Calculated properties

Calculations on Mn16SnSi15O48 in P1 with r²SCAN+U yield a total magnetic moment per atom of 0.00 μ_B/atom. Calculations on monoclinic ordered Cd₀.₅Zn₀.₅Te₀.₂₅Se₀.₇₅ in C2 with HSE06+D3 yield a total magnetic moment per atom of 0.00 μ_B/atom. Calculations on tetragonal Sc₃Si₆N₁₁ in P4bm with HSE06 yield a calculated minimum direct band gap of 3.87 eV. With band alignment in G0W0 (on r²SCAN's bands), we obtain for the (110) facet of tetragonal AgZn₂GaS₄ in I4̄2m an ionization energy (G0W0) of 7.15 eV and an EA (G0W0, most stable surface) of 4.18 eV. With r2SCAN, we obtain for the (0001) facet of hexagonal Zr₂Fe₃Ge in P6₃/mmc a *COOH adsorption energy ΔE from r2SCAN of -2.26 eV. Calculations on rhombohedral ordered ZnSe₀.₂₅S₀.₇₅ in R3m with r2SCAN yield a B0 of 75 GPa. With r2SCAN, we obtain for rhombohedral ZrTaC₂ in R3̄m a volumetric mass density of 10.26 g/cm³, an energy relative to competing phases of -13 meV/atom, a cohesion energy of 8.12 eV per atom and a density of states at the Fermi level of 0.27 per eV per atom. Calculations on BiSbS3 in Pnma with HSE06 yield a calculated minimum direct band gap of 1.85 eV. Calculations on orthorhombic Sr₂HfS₄ in Pbam with HSEsol yield an atomic volume of 24.2 A^3/atom. With r2SCAN, we obtain for the (001) surface of Fe2Pd6Cu in Fmmm a surface energy of 1.78 J m⁻². With r²SCAN+rVV10, we obtain for trigonal CuNb₂S₄ in P3m1 a volumetric mass density of 5.05 g/cm³, an energy relative to competing phases of 33 meV/atom, a cohesion energy of 5.39 eV per atom and a density of states at the Fermi level of 0.36 per eV per atom. Experiment gives BaAl(BO3)F2 (P-62c) an optical gap of 7.52 eV (UV absorption edge). With DD-r²SCANH with spin-orbit coupling, we obtain for hexagonal BaAl(BO₃)F₂ in P6̄2c a calculated E_gap of 10.82 eV. With r2SCAN, we obtain for the (010) surface of Ag16MgCd7Si8S32 in Cm (remark: perhaps lowered by a distortion) a surface energy of 0.53 J m⁻². With r²SCAN+rVV10, we obtain for the (011̄2) facet of rhombohedral MgSnF₆ in R3̄ (atoms: as cut) an ionization energy (IE) calculated with a semilocal XC functional of 11.32 eV and a semi-local DFT electron affinity (EA) of 5.01 eV. With r²SCANh, we obtain for Ba7SrCa8La8Bi8O48 in F222 a calculated E_gap of 3.77 eV. In the lab, ZrAs (P63/mmc) shows a volume of 20.16 Å³/atom (diffraction). With r²SCAN+rVV10, we obtain for TiP-type ZrAs an atomic volume of 20.3 A^3/atom.